Simulation summary

SrPt3In2 intermetallic (P6/mmm, no. 191); DFT (PBEsol); average volume per atom 20.5 Å³ per atom
C54 titanium disilicide (Fddd, no. 70), -1.2% biaxial strain in the (001) plane; DFT (r2SCAN); a-axis lattice constant 4.719 Å; b lattice parameter 8.127 Å; unit-cell parameter c 8.553 Å; theoretical density 4.213 g/cm³; nearest-neighbor distance averaged over all atoms 2.525 Å; shortest Ti–neighbor distance in the first coordination shell 2.545 Å; vs experiment: TiSi2 (Fddd): a = 4.8, b = 8.268, c = 8.552 Å (diffraction, on the paper's own axes); unstrained TiSi2 (orthorhombic, Fddd): density = 4150 kg/m³
CaLaPd intermetallic (I4mm, no. 107); MACE-MPA-0 (machine-learned potential); compression modulus 31 GPa
NiAs-type ScTe (P63/mmc), +1% biaxial strain in the (11-20) plane; OFR2; calculated energy band gap 0.00 eV
lanthanum zirconium scandium germanide (La2ZrScGe2) (Immm, no. 71); DFT (PBEsol); N(E) within ~0.2 eV of E_F 1.361 states/eV per atom
Pt3Rh intermetallic (P63/mmc, no. 194); PET-OMat-S (machine-learned potential); ΔE_f 0.05 eV/atom
Cu2CdSnSTe3 (Cm); HISS+SOC; average volume per atom 27.7 Å³ per atom
ScTiAuGa (P4mm); MACE-MPA-0 (machine-learned potential) (remark: without LO-TO splitting); highest optical phonon frequency at Γ 212 cm-1